Computed values

orthorhombic ZnNi2V [Cmmm] / HSE / calculated E_gap 0.00 eV
orthorhombic Hg4CdSSe4 (010) surface [Imm2], d_slab = 8.6 Å / HSE12s / CBM depth below vacuum 4.56 eV
Ge3N4, (0001) film, about 8 Å thick, with P for the outermost N / MS2 / ionization potential (IP) 5.94 eV
W3Mo2S6Se4 [Cm], sheet, 1 layer / rVV10 / calculated E_gap 1.59 eV
rhombohedral Sn3AgAu3 (0001) surface [R-3], d_slab = 11.5 Å / r²SCAN (remark: doubtful) / electronic DOS in a window of about ±0.2 eV centered on the Fermi energy 0.346 states/eV per atom
orthorhombic Pt3Pd3Fe2 [Fmmm] / DFT-LDA (remark: not the ground state) / electronic DOS in a window of about ±0.4 eV centered on the Fermi energy 1.117 states/eV per atom / spin polarisation of the electronic states near the Fermi level -42.99 % / polycrystalline shear modulus in the Voigt-Reuss-Hill approximation 95.14 GPa / VRH Young's modulus 253.1 GPa / largest local spin magnetic moment μ_spin 3.152 μB / magnetocrystalline anisotropy energy (positive for an easy axis) -0.295 meV/atom
cubic ZnCoY2 [Fm-3m] / r²SCAN+rVV10 / electronic DOS in a window of about ±0.2 eV centered on the Fermi energy 0.674 states/eV per atom / average vF 4.555 10⁵ m/s
tetragonal Pd9MoMg2 [P4/mmm] / GGA-PBEsol / electronic DOS in a window of about ±0.4 eV centered on the Fermi energy 0.780 states/eV per atom
GaMn3, (10-10) thin film, thickness ≈ 9 Å / HSE (remark: not the ground state) / calculated E_gap 0.00 eV
orthorhombic AuRh2Y5 [Fmmm], neutral vacancy on the rhodium sublattice (V(Rh)), periodic cell with 32 atoms / HSE12 / electronic DOS in a window of about ±0.4 eV centered on the Fermi energy 0.648 states/eV per atom
orthorhombic Mn3B4 [Immm] / r²SCAN / lattice parameter a 2.942 Å / lattice parameter b 3.005 Å / lattice constant c 12.87 Å / mass density 6.070 g cm⁻³ / mean nearest-neighbour distance 1.935 Å / minimum nearest-neighbour distance 1.714 Å [observed: a = 2.96, b = 3.032, c = 12.86 Å (diffraction, on the paper's own axes), density = 5.99 g/cm³ (Ta3B4 type, X-ray density, X-ray diffraction)]
orthorhombic Co2Cr [Cmcm] / AM05 / calculated E_gap 0.00 eV
InMnF3 [C2/m], (100) surface, 21.6 Å film / HSE (remark: not the ground state) / total magnetic moment per atom 1.00 Bohr magnetons per atom
RhBi2 [P21/c], (001) surface, 6.2 Å film / MACE-MPA-0 (machine-learned potential) / surface energy γ 0.19 J m-2
ZrO2 [P42/nmc], Re substituting for Zr, 1 in 16 / HSE (remark: doubtful: two programs disagree under PBEsol) / largest local spin magnetic moment μ_spin 0.601 μB
monoclinic Zn5MgSSe5 [Pm], neutral vacancy on the selenium sublattice (V(Se)) (site 2 of 5), periodic cell with 24 atoms / HSE / calculated largest gap near EF 2.053 eV / calculated ε(lowest unoccupied) − ε(highest occupied) 2.053 eV